Calculated properties

Within HSE, tetragonal AlAuS2 (space group I4/mcm) is found to have a lowest Γ-point phonon frequency excluding acoustic modes (imaginary reported as negative) of -262.0 cm-1.
Within r²SCAN, trigonal WSi5C6 (space group P3m1) is found to have an a-axis lattice constant of 3.088 angstrom, a lattice parameter c of 15.64 angstrom, a theoretical density of 5.095 g/cm3 and an average nearest-neighbor distance ⟨dNN⟩ of 1.897 angstrom.
cubic CdZnCaBa (space group F-43m) was studied in HSE, where its N(E) within ~0.2 eV of EF equals 0.639 states/eV per atom and its Fermi velocity averaged over the Fermi surface equals 5.172 10⁵ m/s.
Within GGA-PBEsol, tetragonal NiWHf2 (space group P4/mmm) is found to have a bulk modulus B of 171 GPa.
orthorhombic IrMnYGe2 (space group F222) was studied in HSE, where its atomic volume equals 17.7 Å³/atom.
When Ca3NSb (cubic antiperovskite, Pm-3m) at ambient pressure is measured, a = 4.854 Å. Within GGA-PBEsol, antiperovskite Ca3NSb (pressurized to 3 GPa) is found to have an a-axis lattice constant of 4.732 angstrom, a theoretical density of 4.013 g/cm3, an average nearest-neighbor distance ⟨dNN⟩ of 2.562 angstrom, a minimum first-shell coordination distance d_min of Ca of 2.366 angstrom, a largest Ca–ligand distance in the first coordination shell of 2.366 angstrom and a relative change in volume ΔV/V0 of -4.286 %.
Within SevenNet-l3i5 (machine-learned potential), ZrNiAl-type SnPdLa is found to have an atomic volume of 24.4 Å³/atom.
cubic InAlNi (space group F-43m) was studied in HSE (remark: doubtful), where its N(E) within ~0.4 eV of EF equals 0.317 states/eV per atom.
Within GGA-PBEsol, orthorhombic AlMgZr2 (space group Pmmm) is found to have a N(E) within ~0.2 eV of EF of 0.813 states/eV per atom, a Fermi velocity averaged over the Fermi surface of 3.171 10⁵ m/s, a G_VRH of 40.47 GPa, a VRH Young's modulus of 105.4 GPa, a Drude plasma energy ħω_p averaged over directions of 3.838 eV and a direction-averaged ρλ of 13.22 10⁻¹⁶ Ω m².
Be2TeO (space group Cmmm) was studied in GW (G0W0@r2SCAN), where its energy at which optical absorption first reaches 10 per micrometre equals 4.480 eV, its power reflection coefficient at 589 nm equals 18.83 %, its refractive index at a wavelength of 589 nm equals 2.528, its absorption index k at 589 nm equals 0.102, its refractive index at a wavelength of 193 nm equals 2.961 and its absorption index k at 193 nm equals 1.679.
Measurements on NbBiO4 (Pnna) find a highest zone-centre phonon of 894 cm⁻¹ (powder, Raman scattering at room temperature). Within GGA-PBEsol, orthorhombic NbBiO4 (space group Pbcn) (remark: without LO-TO splitting) is found to have a highest phonon wavenumber at q = 0 (without LO–TO splitting) of 748 cm-1.
Within TASK, monoclinic Bi2Ca2O7 (space group C2/m) is found to have an electron effective mass of 0.54 mₑ.
Within r²SCAN, MgCdS2 (space group P4/mmm) is found to have a theoretical density of 4.355 g/cm3, an average nearest-neighbor distance ⟨dNN⟩ of 2.674 angstrom, an a-axis lattice constant of 3.782 angstrom, a lattice parameter c of 5.355 angstrom and a ⟨d⟩ from the S site to its 6 NNs of 2.675 angstrom.
Within MACE-MPA-0 (machine-learned potential), SrSnHgO2Cl2 (space group Cm) is found to have an atomic volume of 22.4 Å³/atom.
In the lab, NbIr3 (Pm-3m) shows a volume of 14.72 Å³/atom (diffraction). Within HSE, NbIr3 (space group Pm-3m) is found to have an atomic volume of 14.6 Å³/atom.
orthorhombic Sn2CdBeSb2As2 (space group Fmm2) was studied in HSE, where its calculated bandgap energy equals 0.00 eV.
Within GGA-PBEsol, cubic Rh4SrMg (space group F-43m) is found to have a N(E) within ~0.2 eV of EF of 1.122 states/eV per atom, a G_VRH of 38.95 GPa, a VRH Young's modulus of 107.2 GPa, a single-crystal elastic constant C11 of 176.5 GPa, a single-crystal elastic constant C12 of 127.1 GPa and a single-crystal elastic constant C44 of 52.89 GPa.
tetragonal SnAu2MgCa (space group I-4m2) (in the SrMgAu2Sn lattice) was studied in r²SCAN, where its N(E) within ~0.2 eV of EF equals 0.500 states/eV per atom.
hexagonal Ni2CuAgO4 (space group P-6m2) was studied in optB88-vdW, where its magnetic moment per atom equals 0.23 Bohr magnetons per atom.
rhombohedral CaBaPBr (space group R-3m) was studied in PET-OMat-S (machine-learned potential) (remark: doubtful: it relaxed to a cell whose proportions differ from the given one's by over 8%), where its G_VRH equals 6.90 GPa, its VRH Young's modulus equals 17.45 GPa, its single-crystal elastic constant C11 equals 39.12 GPa, its single-crystal elastic constant C12 equals 17.51 GPa, its single-crystal elastic constant C13 equals 4.19 GPa and its single-crystal elastic constant C33 equals 10.26 GPa.
Within HSEsol, hexagonal GaZnSr (space group P6_3/mmc) (remark: doubtful: it relaxed to a cell whose proportions differ from the given one's by over 8%) is found to have an atomic volume of 24.0 Å³/atom.
rhombohedral In2ScYN4 (space group R3m) (under uniaxial strain of -2% in the [0001] direction) was studied in r²SCAN, where its strain energy Es equals 5.355 meV atom⁻¹ and its longitudinal stress in uniaxial tension (+) or compression (−) equals -6.374 GPa.
Within HISS, tetragonal FeSi2 (space group P4/mmm) (remark: without LO-TO splitting) is found to have a highest phonon wavenumber at q = 0 (without LO–TO splitting) of 602 cm-1.
Within r²SCAN, tetragonal BeGeSb2 (space group I-42d) is found to have a bulk modulus B of 58 GPa.
Within PET-OMat-S (machine-learned potential), CaIrCoSi2 (space group I-4m2) is found to have a bulk modulus B of 126 GPa.
trigonal Sr3Se2Te (space group P-3m1) was studied in PET-OMAD-S (machine-learned potential), where its atomic volume equals 31.7 Å³/atom.
PdNiO2 (space group R-3m) (+1% biaxial strain in the (0001) plane) was studied in GGA-PBEsol (remark: without LO-TO splitting), where its highest phonon wavenumber at q = 0 (without LO–TO splitting) equals 624 cm-1.
Within r²SCAN, tetragonal TaTi2ZrGe2 (space group P4mm) is found to have an ab-plane electron-phonon resistivity at 300 K of 25.70 μΩ cm, a c-axis electron-phonon resistivity at 300 K of 67.52 μΩ cm, a λ of 0.384 and a mean free path of electrons at 300 K of 4.391 nm.
tetragonal AlP (space group P4_2/mnm) (-1.5% (100) biaxial strain) was studied in PET-OMat-S+D3(BJ) (machine-learned potential), where its strain energy Es equals 1.296 meV atom⁻¹ and its average of the two in-plane principal stresses (tension taken as positive) equals -0.714 GPa.
Within HSEsol, Nb3Fe2Pd (space group P4/mmm) (remark: doubtful) is found to have an atomic volume of 15.2 Å³/atom.
Within MS-PBEl, tetragonal Pt2CaBaN2 (space group P-4m2) is found to have an atomic volume of 19.1 Å³/atom.
Within LAK, tetragonal Na2K2SSe (space group P4mm) is found to have an atomic volume of 27.0 Å³/atom.